Na3Hg2 (P42/mnm): calculated and measured properties

Density: calculated: DFT (PBE) 5.41 g/cm³; r2SCAN meta-GGA 5.68 g/cm³ | experiment: 5.66 g/cm³ (Na3Hg2 type, X-ray density from lattice parameters)
Formation energy: calculated: r2SCAN meta-GGA -0.23 eV/atom; DFT (PBE) -0.228 eV/atom | experiment: -86.4 kJ/mol, or -0.179 eV per atom (formation enthalpy, at 291 K)
Volume: calculated: r2SCAN meta-GGA 27.48 Å³/atom; DFT (PBE) 28.46 Å³/atom | experiment: 27.57 Å³/atom (193 K, diffraction)